DFT results

YVO₄ (I4₁/amd, no. 141) by r²SCAN+rVV10 (remark: without LO-TO splitting) => ω_max(Γ) 920 cm-1; vs lab value: highest zone-centre phonon 891 cm⁻¹ (powder, FT-Raman)
YCrO₄ (I4₁/amd, no. 141) by revPBE => shear modulus (isotropic average) 43.4 GPa, isotropic Young's modulus 116 GPa, Poisson's ratio (polycrystalline average) 0.331, elastic constant C11 184 GPa, elastic constant C12 48.5 GPa, elastic constant C13 79.7 GPa
alpha-FeP4 (P21/c) by GGA-PBEsol => atomic volume 14.1 Å^3/atom; vs lab value: FeP4 (C2221): volume 14.13 Å³/atom (diffraction)
KClO₄ (Pnma, no. 62) by r²SCANh (remark: of the electrons alone, at long wavelengths) => n 1.47, n_max − n_min 0.00316; vs lab value: refractive index 1.4717
olivine LiMnPO₄ by HSEsol => calculated minimum direct energy gap 5.40 eV
Ruddlesden-Popper Sr2TiO4 (I4/mmm), on the r2SCAN structure by DD-RSH-CAM with spin-orbit coupling => calculated minimum direct energy gap 5.04 eV
Fe₂As (P4/nmm, no. 129) by PBE+D3 => compression modulus 164 GPa; vs lab value: bulk modulus 168.6 GPa (high-pressure synchrotron X-ray diffraction)
CsGdZnTe₃ (Cmcm, no. 63) by rVV10 => unit-cell edge length a 4.478 Å, b lattice parameter 16.645 Å, c-axis length 11.848 Å; vs lab value: a = 4.416, b = 16.715, c = 11.699 Å (153 K, diffraction, on the paper's own axes)
o-SiP by PET-OMATPES (a learned potential that was trained on r²SCAN), at its own relaxed structure and not DFT's => atomic volume 21.9 Å^3/atom; vs lab value: volume 20.64 Å³/atom (293 K, diffraction)
Cs₂In₂(Te₄O₁₀)(TeO₃)₂ (P1̄, no. 2), geometry optimized with r2SCAN by G0W0@HSE06 => calculated band gap E_g 5.59 eV
BaB6 (Pm-3m) by PBE0 => ΔE_f -0.47 eV atom⁻¹; vs lab value: formation enthalpy -79.6 kcal/mol (298 K)
Cs3Bi2Br9 (P-3m1) by optB88-vdW => calculated band gap E_g 2.39 eV; vs lab value: band gap 2.5 eV
calcite-type FeCO₃ by revPBE => atomic volume 10.4 Å^3/atom; vs lab value: volume 9.75 Å³/atom (diffraction)
alpha-MoSi₂, geometry optimized with r2SCAN by RPA => energy required to separate the solid into free neutral atoms 5.53 eV atom⁻¹
MnGeP₂ (I4̄2d, no. 122), geometry optimized with r2SCAN by r²SCANh => calculated band gap E_g 1.77 eV
Cs2HgSe2 (Pbam), on the r2SCAN+rVV10 structure by DD-r²SCANH with spin-orbit coupling => calculated minimum direct energy gap 3.76 eV; vs lab value: band gap 2.9 eV (powder, diffuse reflectance)
Na₂Be₄(B₂O₅)(BO₃)₂ (P1, no. 1) by AM05 => unit-cell edge length a 8.867 Å, b lattice parameter 12.871 Å, c-axis length 15.315 Å, interaxial angle alpha 89.98 °, β 89.97 °, interaxial angle gamma 69.80 °
MnSiO₃ (P2₁/c, no. 14) by SCAN => spin moment per Mn atom 4.18 μ_B
tetragonal perovskite PbTiO₃, geometry optimized with r2SCAN by PBE0 => calculated minimum direct energy gap 4.67 eV
rocksalt NaBr by revPBE (remark: of the electrons alone, at long wavelengths) => n 1.64, n_max − n_min 0.000; vs lab value: refractive index 1.641 (NaCl type, at 589 nm, 291 K)
Ce₃Ga₃Ge₂O₁₀S₃ (P6̄2c, no. 190), geometry optimized with r2SCAN by r²SCAN+U, with Ce³⁺ and U = 5 eV => calculated band gap E_g 3.71 eV
Cs₄Ge(P₂Se₆)₂ (Pca2₁, no. 29) by revPBE (remark: it relaxed far from the starting structure) => ΔE_f -0.57 eV atom⁻¹
L12 LuPt3 (Pm-3m) by r²SCAN => atomic volume 16.6 Å^3/atom; vs lab value: volume 16.33 Å³/atom (diffraction)
K₂B₄O₇ (P1̄, no. 2) by PBE+D3 => atomic volume 12.1 Å^3/atom; vs lab value: volume 11.92 Å³/atom (diffraction)